formula & symmetry & system & functional & remark & result & experimental value \\
\hline
lithium niobate-type magnesium titanate & - & - & HSE06 & - & calculated width of the largest electronic gap close to E$_F$ 5.176 eV; calculated ε(lowest unoccupied) − ε(highest occupied) 5.176 eV & MgTiO3 (geikielite, R-3): band gap = 3.7 eV \\
TiSi$_7$C$_8$ & Cm & neutral vacancy on the Si sublattice (site 2 of 7), 32-atom host supercell & r²SCAN & doubtful: the cell, or its vacuum, may be too small for this result & calculated width of the largest electronic gap close to E$_F$ 1.301 eV; calculated ε(lowest unoccupied) − ε(highest occupied) 1.301 eV & - \\
silver tetracyanoborate & P$\bar{4}$3m & - & LDA+U & - & calculated width of the largest electronic gap close to E$_F$ 4.263 eV; calculated ε(lowest unoccupied) − ε(highest occupied) 4.263 eV & - \\
K2MgC2O6 & R-3m & - & PBEsol0 & - & calculated width of the largest electronic gap close to E$_F$ 6.895 eV; calculated ε(lowest unoccupied) − ε(highest occupied) 6.895 eV & - \\
tetradymite-type Bi2Te2Se & R-3m & Sc substituting for Bi, 1 in 14 & mBEEF & - & calculated width of the largest electronic gap close to E$_F$ 0.786 eV; calculated ε(lowest unoccupied) − ε(highest occupied) 0.786 eV & undoped Bi2Te2Se (R-3m): band gap = 0.3 eV \\
SnHgCu$_2$S$_4$ & I$\bar{4}$2m & - & HSE06 & - & calculated width of the largest electronic gap close to E$_F$ 0.730 eV; calculated ε(lowest unoccupied) − ε(highest occupied) 0.730 eV & optical gap = 0.9 eV (at an unstated temperature) \\
Cd3ZnSe2Te2 & Pm & - & HSE06 & - & calculated width of the largest electronic gap close to E$_F$ 1.358 eV; calculated ε(lowest unoccupied) − ε(highest occupied) 1.358 eV & - \\
m-lanthanum niobate & - & - & HSE06 & - & calculated width of the largest electronic gap close to E$_F$ 5.293 eV; calculated ε(lowest unoccupied) − ε(highest occupied) 5.293 eV & band gap = 4.35 eV (monoclinic fergusonite, powder, UV-vis diffuse reflectance) \\
double perovskite BiLuSr$_2$O$_6$ & - & Y-for-Lu substitution, substituted fraction x = 1/4 & HSEsol+SOC & - & calculated width of the largest electronic gap close to E$_F$ 3.588 eV; calculated ε(lowest unoccupied) − ε(highest occupied) 3.588 eV & - \\
1T-HfSe2 & P-3m1 & - & B3PW91 & - & calculated width of the largest electronic gap close to E$_F$ 1.536 eV; calculated ε(lowest unoccupied) − ε(highest occupied) 1.536 eV & band gap = 1.1 eV \\
IrLiCs$_2$Br$_6$ & P$\bar{3}$m1 & Te-for-Br substitution, substituted fraction x = 1/18 & SCAN+rVV10 & - & calculated width of the largest electronic gap close to E$_F$ 1.196 eV; calculated ε(lowest unoccupied) − ε(highest occupied) 0.391 eV & - \\
scheelite-type SrMoO4 & I41/a & Ag substituting for Mo, 1 in 4 & HSE06 & doubtful & calculated width of the largest electronic gap close to E$_F$ 1.572 eV & - \\
CaHfSiO5 & C2/c & - & DD-r²SCANH & - & calculated width of the largest electronic gap close to E$_F$ 8.334 eV; calculated ε(lowest unoccupied) − ε(highest occupied) 8.334 eV & - \\
Al$_2$PSb & Pmc2$_1$ & Pb-for-Al substitution (site 2 of 2), substituted fraction x = 1/16 & HSE06 & doubtful & calculated width of the largest electronic gap close to E$_F$ 0.558 eV & - \\
Ga5AlP5As & P3m1 & neutral As-on-Ga antisite (site 3 of 5), 48-atom cell & r²SCAN & - & calculated width of the largest electronic gap close to E$_F$ 0.290 eV; calculated ε(lowest unoccupied) − ε(highest occupied) 0.290 eV & - \\
beta-TaNO & P2$_1$/c & Ca-for-Ta substitution, substituted fraction x = 1/8 & HSE06 & doubtful: the cells may be in different spin or electronic states, so their differences needn't come from the stated change & calculated width of the largest electronic gap close to E$_F$ 2.049 eV; calculated ε(lowest unoccupied) − ε(highest occupied) 0.000 eV & undoped TaNO (P21/c): band gap = 2.5 eV \\